Within DFT-r2SCAN, Rb2CaCl2I2 (space group I4/mmm, No. 139) (external pressure of 6 GPa) is found to have a lattice constant a of 5.063 Å, a lattice constant c of 17.02 Å, a density of 4.079 g/cm³, a mean distance to the nearest neighbour of 2.893 Å, a shortest distance from Ca to its first shell of neighbours of 2.531 Å and a longest distance from Ca to its first shell of neighbours of 2.531 Å.
Within DFT-r2SCAN, HgGa4Sb4Te (space group R3m) (+2% uniaxial strain along [11-20]) is found to have a lattice constant a of 4.381 Å, a lattice constant c of 54.06 Å, a density of 5.990 g/cm³, a mean distance to the nearest neighbour of 2.665 Å, a shortest distance from Ga to its first shell of neighbours of 2.635 Å and a longest distance from Ga to its first shell of neighbours of 2.692 Å.
Within DFT-r2SCAN, SrZnOTe (space group P6_3mc, No. 186) is found to have a lattice constant a of 4.189 Å, a lattice constant c of 12.40 Å, a density of 5.228 g/cm³ and a mean distance to the nearest neighbour of 2.235 Å.
Al3NP2 (space group P-4m2, No. 115) (uniaxially strained by -1.5% along [001]) was studied in DFT-r2SCAN, where its lattice constant a equals 3.644 Å, its lattice constant c equals 14.80 Å, its density equals 2.652 g/cm³, its mean distance to the nearest neighbour equals 2.161 Å, its shortest distance from N to its first shell of neighbours equals 2.011 Å and its longest distance from N to its first shell of neighbours equals 2.015 Å.
Within DFT-r2SCAN, TaRu3Zn2 (space group P4/mmm, No. 123) is found to have a lattice constant a of 3.107 Å, a lattice constant c of 8.805 Å, a density of 12.02 g/cm³, a mean distance to the nearest neighbour of 2.630 Å and a mean distance from Zn to its 14 nearest neighbours of 2.803 Å.
PbGe2Te3 (space group Cm) (-1% biaxial strain in the (001) plane) was studied in DFT-r2SCAN, where its lattice constant a equals 7.541 Å, its lattice constant b equals 12.87 Å, its lattice constant c equals 4.554 Å, its density equals 6.594 g/cm³, its mean distance to the nearest neighbour equals 2.857 Å and its shortest distance from Te to its first shell of neighbours equals 2.802 Å.
Within HSE06+D3, CdAt2 (space group R-3m, No. 166) is found to have a lattice constant a of 4.371 Å, a lattice constant c of 21.66 Å, a density of 7.402 g/cm³, a mean distance to the nearest neighbour of 3.086 Å, a shortest distance from Cd to its first shell of neighbours of 3.086 Å and a longest distance from Cd to its first shell of neighbours of 3.086 Å.
Experimentally, HfTe3 (P21/m) has a = 5.88, b = 3.9, c = 10.063 Å (monoclinic ZrSe3-type, 295 K, powder XRD, on the paper's own axes). HfTe3 (space group P2_1/m, No. 11) was studied in r2SCAN+D3(BJ), where its lattice constant a equals 5.897 Å, its lattice constant b equals 3.903 Å, its lattice constant c equals 10.16 Å, its density equals 8.047 g/cm³, its mean distance to the nearest neighbour equals 2.894 Å and its β of the conventional cell equals 97.91 °.
Within DFT-PBEsol, Ti3NbPd2 (space group P4/mmm, No. 123) is found to have a lattice constant a of 3.204 Å, a lattice constant c of 9.194 Å, a density of 7.906 g/cm³ and a mean distance to the nearest neighbour of 2.713 Å.
OsTlCl6 (space group R-3m, No. 166) was studied in DFT-r2SCAN, where its lattice constant a equals 9.581 Å, its lattice constant c equals 8.244 Å, its density equals 4.617 g/cm³ and its mean distance to the nearest neighbour equals 2.437 Å.
Within DFT-r2SCAN, In6AsP2Sb3 (space group C2/m) is found to have a lattice constant a of 6.989 Å, a lattice constant b of 12.10 Å, a lattice constant c of 7.400 Å, a density of 6.659 g/cm³, a mean distance to the nearest neighbour of 2.835 Å and a β of the conventional cell of 108.3 °.
In experiments on Ge3N4 (P31c), a = 8.196, c = 5.93 Å (α) and the density is 5.25 g/cm³ (α). Ge3N4 (space group P31c) was studied in DFT-r2SCAN, where its lattice constant a equals 8.215 Å, its lattice constant c equals 5.940 Å, its density equals 5.242 g/cm³, its mean distance to the nearest neighbour equals 1.832 Å, its shortest distance from Ge to its first shell of neighbours equals 1.824 Å and its longest distance from Ge to its first shell of neighbours equals 1.849 Å.
Within DFT-HSE06, LiRuF6 (space group P312, No. 149) ((11-20) in-plane biaxial strain of +3%) is found to have a lattice constant a of 5.047 Å, a lattice constant c of 4.796 Å, a density of 3.568 g/cm³, a mean distance to the nearest neighbour of 1.886 Å, a shortest distance from Ru to its first shell of neighbours of 1.853 Å and a longest distance from Ru to its first shell of neighbours of 1.862 Å.
Within DFT-r2SCAN, Fr2MnI2Cl4 (space group I4/mmm, No. 139) ((001) in-plane biaxial strain of +1%) is found to have a lattice constant a of 8.209 Å, a lattice constant c of 9.221 Å, a density of 4.792 g/cm³, a mean distance to the nearest neighbour of 2.763 Å, a shortest distance from Mn to its first shell of neighbours of 2.266 Å and a longest distance from Mn to its first shell of neighbours of 2.266 Å.
Measurements on unstrained Mn (bcc) find a density of 7.43 g/cm³ (293 K). Within DFT-r2SCAN, Mn (space group R-3m, No. 166) ((0001) in-plane biaxial strain of +2%) is found to have a lattice constant a of 2.506 Å, a lattice constant c of 17.69 Å, a density of 8.533 g/cm³, a mean distance to the nearest neighbour of 2.436 Å, a shortest distance from Mn to its first shell of neighbours of 2.436 Å and a longest distance from Mn to its first shell of neighbours of 2.506 Å.
KRbCdSnCl6 (space group R3, No. 146) was studied in DFT-r2SCAN, where its lattice constant a equals 7.593 Å, its lattice constant c equals 18.02 Å, its density equals 3.148 g/cm³ and its mean distance to the nearest neighbour equals 2.767 Å.